Computed values

compound	space group	case	functional	mean atomic volume [A^3/atom]	lab value
NbO2	P42/n	-	r2SCANh	14.3	NbO2 (I41/a): volume = 11.71 Å³/atom (diffraction)
Bi1 O4 Ru1	No. 1	-	HSE06	12.5	-
Mn2Zn3Sb4	R3m	-	r2SCAN+rVV10	21.6	-
Mn2Ir3O8	P4332	-	r2SCAN+U	12.3	-
Cu2 F1 Nb1 O4	No. 58	-	r2SCAN	12.5	-
S5 Sr2 Y2	No. 11	-	r2SCAN	25.7	-
SrGa2BiAs	R-3m	-	r2SCAN+rVV10	27.6	-
Ga5 Ge2	No. 62	no spin	r2SCAN	24.3	-
Fe1 La6 Ru1	No. 11	-	r2SCAN	30.8	-
CrVO4-type FeVO4	-	-	HSE06	11.9	volume = 11.86 Å³/atom (diffraction)
N4 Th3	No. 220	-	r2SCAN	15.9	N4 Th3 (R-3m): volume = 16.94 Å³/atom (diffraction)
Be3 Ni1 P2	No. 224	-	r2SCAN	11.4	-
Rb3Li(O2)4	I4/mmm	-	r2SCAN	17.4	-
Mn3 Na2 O6 Si1	No. 157	-	r2SCAN+U	13.0	-
Ge1 Y7	No. 14	-	r2SCAN	31.6	-
Ca1 H6 Sr2	No. 62	-	r2SCAN	13.8	-